Computed values

| formula | space group | system | expt. | theory | result |
|---|---|---|---|---|---|
| ScBi₃O₆(010) surface | #14 | 6.2-Å-thick slab | - | HSE06 | calculated lowest direct band-gap energy E_dir 3.500 eV |
| InGaN2 | Pmc21 | (100) surface, 8.3 Å film | In0.5Ga0.5N (alloy, wurtzite, P63mc): band gap = 1.75 eV (film, 295 K, optical absorption) | r²SCAN | calculated lowest direct band-gap energy E_dir 0.916 eV |
| Rb₄BeP₂ | - | (11-20)-oriented slab, ~9 Å thick, indexed on the ordered crystal's axes, outermost Be replaced by Sn | - | HSEsol | calculated lowest direct band-gap energy E_dir 0.625 eV |
| Na₃BrI₂(010) surface | #71 | 9.4-Å-thick slab | - | HSEsol | calculated lowest direct band-gap energy E_dir 4.481 eV |
| AsSeCl | #11 | - | - | evGW0@r²SCAN | calculated lowest direct band-gap energy E_dir 1.755 eV |
| InAl₃P₃As(010) surface | #8 | 6.0-Å-thick slab | - | LDA | calculated lowest direct band-gap energy E_dir 0.470 eV |
| cadmium stannate(010) surface | #55 | 9.9-Å-thick slab | - | HISS | calculated lowest direct band-gap energy E_dir 2.983 eV |
| In₂SnO₅(001) surface | #63 | 5.2-Å-thick slab | - | r²SCAN+rVV10 | calculated lowest direct band-gap energy E_dir 1.296 eV |
| Cd₅SSeTe₃(010) surface | #8 | 6.7-Å-thick slab | - | HSE06 | calculated lowest direct band-gap energy E_dir 2.332 eV |
| BaSrBiAt | #160 | - | - | HSE06 | calculated lowest direct band-gap energy E_dir 1.413 eV; hole conductivity effective mass (directional harmonic mean) 0.436 m_0 |
| NaLuSe₂ | #166 | - | - | sX-LDA | calculated lowest direct band-gap energy E_dir 3.552 eV |
| Na2CdSnS4 | I-4 | (100) surface, 16.1 Å film | - | HSE06 | calculated lowest direct band-gap energy E_dir 2.996 eV |